{"compound": "PtV5", "space_group": "Cmmm, No. 65", "system": "on the lattice of Ta5Pt", "method": "PBEsol", "lowest ω_opt(Γ) (< 0 if imaginary) [cm⁻¹]": 10.18}
{"compound": "Al2NiRu2Ti", "space_group": "Cmmm, No. 65", "system": "on the lattice of TiRu2RhAl2", "method": "HSE06", "lowest ω_opt(Γ) (< 0 if imaginary) [cm⁻¹]": 162.6}
{"compound": "MoPt2Ni", "space_group": "P4/mmm", "method": "HSE06", "remark": "doubtful: differences from other cells or methods may come from unequal k-meshes, smearings or other settings", "lowest ω_opt(Γ) (< 0 if imaginary) [cm⁻¹]": 96.07}
{"compound": "Be4SeTe3", "space_group": "Amm2, No. 38", "system": "+2% biaxial strain in the (010) plane", "method": "HSE06", "lowest ω_opt(Γ) (< 0 if imaginary) [cm⁻¹]": 33.51}
{"compound": "zircon-type O4VY", "system": "at 6 GPa", "method": "PBEsol", "lowest ω_opt(Γ) (< 0 if imaginary) [cm⁻¹]": 24.46, "lattice thermal conductivity at room temperature, averaged over x, y and z [W/(m·K)]": 5.945, "300 K lattice thermal conductivity (LTC) transverse to the c axis [W/(m·K)]": 5.584, "κL,c(300 K) [W/(m·K)]": 6.665, "lattice thermal conductivity (κxx + κyy + κzz)/3 at room temperature with one isotope per element [W/(m·K)]": 5.948, "experiment": "O4VY (I41/amd): thermal conductivity = 7 W/(m K) (single crystal, along a, undoped, approximate literature average); O4VY (I41/amd) at ambient pressure: thermal conductivity = 8.9 W/(m K) (in the basal plane, 295 K, quasi-one-dimensional flash method), thermal conductivity = 12.1 W/(m K) (along c, 295 K, quasi-one-dimensional flash method)"}
{"compound": "CdMg3SSeTe2", "space_group": "Cm, No. 8", "method": "PBEsol", "lowest ω_opt(Γ) (< 0 if imaginary) [cm⁻¹]": 52.30, "one-third of the trace of the high-frequency dielectric tensor": 5.724, "direction-averaged n(0)": 2.393}
{"compound": "LaScCu2O2Te2", "space_group": "P4mm", "method": "SevenNet-l3i5 (machine-learned potential)", "lowest ω_opt(Γ) (< 0 if imaginary) [cm⁻¹]": 24.55}
{"compound": "HfMgN2", "space_group": "R-3m, No. 166", "method": "r2SCAN", "lowest ω_opt(Γ) (< 0 if imaginary) [cm⁻¹]": 156.4}
{"compound": "MgLa2InN", "space_group": "P4/mmm", "method": "HSE06", "lowest ω_opt(Γ) (< 0 if imaginary) [cm⁻¹]": 46.37}
{"compound": "N3V2Zr", "space_group": "R32, No. 155", "method": "PBEsol", "lowest ω_opt(Γ) (< 0 if imaginary) [cm⁻¹]": 191.2, "ρab (phonon-limited, 300 K) [micro-ohm cm]": 95.97, "c-axis resistivity due to electron-phonon scattering at room temperature [micro-ohm cm]": 43.86, "total EPC strength λ": 0.425, "electronic mean free path ℓ at room temperature [nm]": 2.885}
{"compound": "InAl5AsSb5", "space_group": "P3m1", "system": "+3% biaxial strain in the (11-20) plane, other dimensions held", "method": "PBEsol", "lowest ω_opt(Γ) (< 0 if imaginary) [cm⁻¹]": 30.58}
{"compound": "Li2PtSn", "space_group": "F-43m, No. 216", "method": "HISS", "lowest ω_opt(Γ) (< 0 if imaginary) [cm⁻¹]": 135.2}
{"compound": "ScAgSeTe", "space_group": "R-3m", "system": "at 1 GPa", "method": "PBEsol", "lowest ω_opt(Γ) (< 0 if imaginary) [cm⁻¹]": 57.46}
{"compound": "Hf2Mo", "space_group": "P-3m1", "method": "SevenNet-l3i5 (machine-learned potential)", "lowest ω_opt(Γ) (< 0 if imaginary) [cm⁻¹]": 68.98}
{"compound": "AlGa5InP7", "space_group": "R3m, No. 160", "method": "PET-OMat-S (machine-learned potential)", "lowest ω_opt(Γ) (< 0 if imaginary) [cm⁻¹]": 40.17, "lattice thermal conductivity at room temperature, averaged over x, y and z [W/(m·K)]": 31.79, "300 K lattice thermal conductivity (LTC) transverse to the c axis [W/(m·K)]": 37.59, "κL,c(300 K) [W/(m·K)]": 20.19, "lattice thermal conductivity (κxx + κyy + κzz)/3 at room temperature with one isotope per element [W/(m·K)]": 32.93}
{"compound": "HLiTe", "space_group": "P21/m, No. 11", "method": "r2SCAN", "remark": "doubtful: it relaxed to a cell whose proportions differ from the given one's by over 8%", "lowest ω_opt(Γ) (< 0 if imaginary) [cm⁻¹]": -238.2}
{"compound": "ClILi2", "space_group": "I-42d, No. 122", "system": "-1.5% biaxial strain in the (001) plane", "method": "PBEsol", "lowest ω_opt(Γ) (< 0 if imaginary) [cm⁻¹]": 52.49, "one-third of the trace of the high-frequency dielectric tensor": 3.044, "direction-averaged n(0)": 1.745, "ne − no": 0.011}
{"compound": "GaAl3N3As", "space_group": "Cm", "system": "at 8 GPa", "method": "PBEsol", "lowest ω_opt(Γ) (< 0 if imaginary) [cm⁻¹]": 91.87}
{"compound": "CdHg2ZnTe4", "space_group": "P-4m2", "system": "+1% biaxial strain in the (110) plane", "method": "PBEsol", "lowest ω_opt(Γ) (< 0 if imaginary) [cm⁻¹]": 24.05}
{"compound": "Ta3CrMo2", "space_group": "P4/mmm", "method": "PET-OMat-S (machine-learned potential)", "lowest ω_opt(Γ) (< 0 if imaginary) [cm⁻¹]": 64.58}
{"compound": "Ag2K", "space_group": "Imma, No. 74", "method": "r2SCAN", "lowest ω_opt(Γ) (< 0 if imaginary) [cm⁻¹]": 46.54}
{"compound": "AuCuF6", "space_group": "R-3, No. 148", "method": "PET-MAD-S 1.6 (machine-learned potential)", "lowest ω_opt(Γ) (< 0 if imaginary) [cm⁻¹]": 90.92}
{"compound": "Al2LaPt5", "space_group": "I4/mmm, No. 139", "method": "r2SCAN", "lowest ω_opt(Γ) (< 0 if imaginary) [cm⁻¹]": 59.68}
{"compound": "Au2HgSiTe4", "space_group": "I-42m", "method": "MACE-MPA-0 (machine-learned potential)", "lowest ω_opt(Γ) (< 0 if imaginary) [cm⁻¹]": 22.85}